Q: What does DFT-PBE give for Ba7Fe2Al2Si9 (space group Fmm2)?
A: The highest spin magnetic moment among all atomic sites is 1.950 μB.

Task: estimate the DFT-PBE result for TiGeO4 (space group Pmmm) (+2% uniaxial strain along [100], other dimensions held).
Answer: theoretical direct band gap 1.126 eV

Task: estimate the DFT (LDA) result for Bi2 Fe1 Mn1 O6 (space group R3).
Answer: net spin moment 0.7 Bohr magnetons per atom

Task: estimate the PET-OMAD-S (machine-learned potential) result for β-Sn (space group I41/amd) (-0.8% uniaxial strain along [110]) (remark: without LO-TO splitting).
Answer: highest Γ-point phonon frequency 132 cm⁻¹
As measured, unstrained Sn (beta-Sn, body-centred tetragonal, I41/amd) has a highest zone-centre phonon of 125.1 cm⁻¹ (300 K, Raman scattering).

Q: What does DFT (LDA) give for Na2TiMoO6 (space group R3) (-3% biaxial strain in the (0001) plane)?
A: The energy difference ΔE with respect to the unstrained lattice is 19.07 meV/atom and the mean in-plane stress (negative in compression) is -9.713 GPa.

Q: What does HSE06@PBE give for Al2 Ga3 In1 N6 (space group Cm) (-1% uniaxial strain along [010])?
A: The theoretical E_gap is 3.0 eV.

Q: What does DFT-PBE give for LaYTa2O8 (space group P2)?
A: The theoretical E_gap is 3.9 eV.

Q: What does HSEsol give for S1 Se3 Sn2 (space group P3m1)?
A: The theoretical direct band gap is 1.498 eV.

Q: What does PBEsol+U give for a freestanding sheet of Br1 I1 Ni1 (+4% biaxial strain in its plane)?
A: The net spin moment is 0.7 Bohr magnetons per atom.

Task: estimate the PBE+U result for Au1 Ba4 Cr1 O6 (space group Cmcm).
Answer: cell volume per atom 19 Å³ per atom

Q: What does WC give for As1 Br1 Ni2 (space group P-4m2) (+3.6% uniaxial strain along [100])?
A: The energy difference ΔE with respect to the unstrained lattice is 5.015 meV/atom and the uniaxial normal stress (compression negative) is 2.619 GPa.

Task: estimate the DFT-PBEsol result for Al1 Ga2 In2 P5 (space group Cm) (-2% biaxial strain in the (010) plane).
Answer: cell volume per atom 22 Å³ per atom

Q: What does DFT-PBEsol give for N2 S1 Se1 Ti1 (space group I-4m2) (on the lattice of ZrSeN2S)?
A: The avg. NN distance r_NN is 2.137 Å and the average nearest-neighbor distance at the 4-coordinate Ti site is 2.009 Å.

Q: What does DFT-PBEsol give for Cr1 N5 W4 (space group I4/m) (at 3 GPa)?
A: The net spin moment is 0.3 Bohr magnetons per atom.

Task: estimate the hybrid DFT (HSE06) result for Ba1 S1 (space group Fm-3m) (on the lattice of PbS).
Answer: theoretical E_gap 2.7 eV
As measured, unstrained Ba1 S1 (rock salt, Fm-3m) has a band gap of 3.78 eV (indirect).

Task: estimate the vdW-DF-C09 result for Pd1 S2 (space group Pbca) (-1.6% biaxial strain in the (001) plane) (remark: doubtful).
Answer: density of states N(E) averaged over approximately E_F ± 0.4 eV 0.243 states/eV per atom

Task: estimate the SevenNet-l3i5 (machine-learned potential) result for Al1 As1 Ga1 N1 (space group P3m1) (+1% biaxial strain in the (0001) plane).
Answer: energy difference ΔE with respect to the unstrained lattice 1.200 meV/atom and mean in-plane stress (negative in compression) 1.118 GPa

Task: estimate the DFT-PBEsol result for ScAlO3 (space group R3c) (at 4 GPa).
Answer: cell volume per atom 10 Å³ per atom
When ScAlO3 (Pnma) at ambient pressure is measured, the volume is 9.30 Å³/atom (diffraction).

Task: estimate the rigid-ion Morse (force field) result for MgZnO2 (space group P3m1) (+1.5% biaxial strain in the (0001) plane).
Answer: cell volume per atom 12 Å³ per atom

Q: What does DFT-PBEsol give for CuGa5S8 (space group P-42m)?
A: The electron band mass is 0.19 mₑ.

Task: estimate the HSE06@PBE result for a freestanding sheet of S1 Se1 Sn1 (+2.4% biaxial strain in its plane) (remark: doubtful).
Answer: VBM depth below vacuum 6.7 eV

Task: estimate the DFT-PBE result for C1 Ge1 Si2 (space group R3m) (+0.5% biaxial strain in the (0001) plane).
Answer: perpendicular strain ε_⊥ along the (0001) normal -0.243 %

Task: estimate the rVV10 result for VReTe4 (space group P-6m2) (at 3 GPa).
Answer: spin polarization P close to the Fermi level -33.49 % and highest spin magnetic moment among all atomic sites 0.626 μB

Q: What does SevenNet-0 (machine-learned potential) give for Ta5TiC6 (space group C2/m) (-2.4% biaxial strain in the (001) plane)?
A: The cell volume per atom is 11 Å³ per atom.